With r²SCAN, we obtain for tetragonal tantalum monoarsenide (I4₁md, tetragonal) (uniaxial strain ε = +1.5% along [001]) a volume of 17.5 Å³ per atom. With r²SCAN, we obtain for triclinic YLu₃S₈ (P1, triclinic) a volume of 21.9 Å³ per atom. With r²SCAN, we obtain for trigonal Pd₂AgS₃ (P-3m1, trigonal) a volume of 18.4 Å³ per atom. With PBEsol, we obtain for orthorhombic SnSiGe₂ (Pmm2, orthorhombic) (uniaxial strain ε = -0.8% along [100]) a volume of 24.7 Å³ per atom. Calculations on antiperovskite Ti3InC (Pm-3m) with r²SCAN yield a volume of 15.2 Å³ per atom. With MEAM (force field), we obtain for Li (Im-3m) a volume of 22.0 Å³ per atom. Experiment gives it a volume of 21.61 Å³/atom (293 K, diffraction). With optB88-vdW, we obtain for rhombohedral Cu₂Si (R-3m, rhombohedral) a volume of 13.4 Å³ per atom. Calculations on Ru2Ni4AlGe5 (I4/mmm) with PBEsol yield a volume of 12.7 Å³ per atom.